First-principles data

MgBa$_2$H$_6$ in Fm$\bar{3}$m; DFT-r2SCAN; formation energy from the elements: -0.55 eV/atom
AlGa3N2P2 in P3m1; DFT-PBEsol; polycrystalline shear modulus in the Voigt-Reuss-Hill approximation: 55.72 GPa; Young's modulus E in the Hill approximation: 143.3 GPa; second-order elastic constant C$_{11}$: 180.8 GPa; second-order elastic constant C$_{12}$: 69.29 GPa; second-order elastic constant C$_{13}$: 65.22 GPa; second-order elastic constant C$_{33}$: 248.7 GPa
Ga$_2$PdSc$_3$ in P4/mmm; PET-OMat-S (machine-learned potential); formation energy from the elements: -0.70 eV/atom
CuAu-ordered AlGaN$_2$, 3 GPa; DFT-r2SCAN; volumetric strain: -1.422 %
nickel disulfide in Pa$\bar{3}$, lattice fixed to that of AgS$_2$; DFT-HSE06; magnetization M: 0.67 μB per atom
CaPb$_4$Te$_5$ in I4/mmm; HLE16; CBM effective mass: 0.30 m_0
Sc$_2$SnSe$_4$ in R$\bar{3}$m; GW (G0W0@r2SCAN); theoretical E$_g$^dir: 1.894 eV
Sr6AsN in C2/m, -3% uniaxial strain along [100]; CHGNet 0.3.0 (machine-learned potential) (remark: without LO-TO splitting); highest optical phonon frequency at Γ: 227 cm⁻¹
ZnCa$_3$O$_4$ in Cmmm; mTASK; directional harmonic mean hole mass ⟨1/m$_h$*⟩⁻¹: 1.207 m_0
CdPbTeO6 in P312, on the lattice of CdSnTeO6; DFT-r2SCAN; theoretical E$_g$^dir: 1.863 eV
GaZn$_2$CuTe$_4$ in I$\bar{4}$2m, lattice fixed to that of CuCd$_2$GaTe$_4$; r2SCAN+D3(BJ)-ATM; theoretical band gap: 0.71 eV
AlAu$_2$AsS$_4$ in P1; DFT-PBEsol; elastic-constant Debye temperature T$_D$: 150.7 K
TaTiSb in P4/nmm; r2SCAN+D3(BJ)-ATM; volume per atom: 18.6 Å^3/atom
magnesium indium selenide in I$\bar{4}$; DFT-PBEsol; volume per atom: 27.8 Å^3/atom
Al4AsBi3 in Pmm2; MACE-MPA-0 (machine-learned potential); lowest ω$_{opt}$(Γ) (< 0 if imaginary): 44.09 cm⁻¹
MgP$_4$O$_8$ in P$\bar{1}$; OFR2 (remark: doubtful: it includes the strain energy of another functional's geometry); formation energy from the elements: -1.42 eV/atom
MoW$_2$Ta$_2$N$_5$ in P3m1, [0001] axis strained uniaxially by +2.4%; DFT-PBEsol; average strain perpendicular to the loading direction: -0.611 %
AlIn$_4$PAs$_4$ in Imm2; r2SCAN+D4 (remark: doubtful); average ε$_∞$: 10.78; long-wavelength index of refraction (isotropic average): 3.283
double perovskite YBa$_2$SbO$_6$ in Fm$\bar{3}$m; DFT-r2SCAN (remark: without LO-TO splitting); highest optical phonon frequency at Γ: 760 cm⁻¹
TiGaSi in Cmcm; PBEsol+DMFT; maximum long-time d-shell magnetic moment in the paramagnetic phase: 0.119 μ_B; largest instantaneous d-electron local moment: 1.637 μ_B; quasiparticle mass enhancement: 1.127
alpha-LiFeO2-type lithium indium oxide; evGW0@r2SCAN; theoretical band gap: 3.67 eV [experiment: band gap 4.0 eV (tetragonal, powder, UV-vis diffuse reflectance)]
TaCo$_2$Si$_2$ in I4/mmm; vdW-DF3-opt2; volume per atom: 12.5 Å^3/atom
GeSiO$_4$ in Cmmm; RPA@r2SCAN; formation energy from the elements: -2.39 eV/atom
wurtzite cadmium sulfide in P6$_3$mc; optB88-vdW; volume per atom: 25.9 Å^3/atom [experiment: volume 25.12 Å³/atom (diffraction)]